First-principles data

We ran PBE+D3(BJ) on rhombohedral Li2Mg2CO [R3m] and found that its volume per atom is 11.0 Å3/atom.
When L12 Pt3Pb [Pm-3m] is calculated with PBEsol, the volume per atom is 16.8 Å3/atom. As measured, Pt3Pb (Pm-3m) has a volume of 16.71 Å³/atom (diffraction).
We ran PBEsol on rhombohedral AuSbAsCl [R3m] and found that its volume per atom is 23.5 Å3/atom.
When cubic VCoSi [F-43m] (+2% uniaxial strain parallel to [001]) is calculated with PBE, the volume per atom is 13.4 Å3/atom. Experimentally, unstrained VCoSi (Pnma) has a volume of 12.23 Å³/atom (293 K, diffraction).
We ran PBEsol on inverse perovskite Ca3SnO and found that its volume per atom is 21.8 Å3/atom. In experiments on it, the volume is 22.59 Å³/atom (diffraction).
When NaTaS3 [C2/m] (at 2 GPa) is calculated with r²SCAN, the volume per atom is 21.3 Å3/atom.
We ran PBEsol on PdCo2 [P-3m1] and found that its volume per atom is 12.0 Å3/atom.
When trigonal ordered In0.5Ga0.5N [P3m1] (-1.2% uniaxial strain parallel to [1-100]) is calculated with PET-MAD-S 1.6 (machine-learned potential), the volume per atom is 13.4 Å3/atom.
We ran r²SCAN on Au2Bi [Fd-3m] and found that its volume per atom is 21.6 Å3/atom. Experiment gives it a volume of 20.87 Å³/atom (diffraction).
We ran PBEsol on rhombohedral Nb3VC2N2 [R3m] and found that its volume per atom is 10.2 Å3/atom.
When tetragonal Ge2SiC [P-4m2] (+2% (001) biaxial strain) is calculated with PBE, the volume per atom is 17.5 Å3/atom.
We ran PET-OMat-S (machine-learned potential) on orthorhombic ordered In0.5Ga0.5S0.5Te0.5 [Fmmm] (at 3 GPa) and found that its volume per atom is 25.4 Å3/atom.
We ran rVV10 on hexagonal GeSb2Te4 [R-3m] and found that its volume per atom is 32.5 Å3/atom.
When alpha-CsSnI3 [Pm-3m] (+2.4% uniaxial strain along [111]) is calculated with r²SCAN, the volume per atom is 49.0 Å3/atom. Experiment gives unstrained CsSnI3 (Pnma) a volume of 43.59 Å³/atom (300 K, diffraction).
When Ga4Sn3Si [I-42m] is calculated with PET-OMAD-S (machine-learned potential), the volume per atom is 21.2 Å3/atom.
We ran PBE on trigonal Cu2OSe [P3m1] and found that its volume per atom is 15.8 Å3/atom.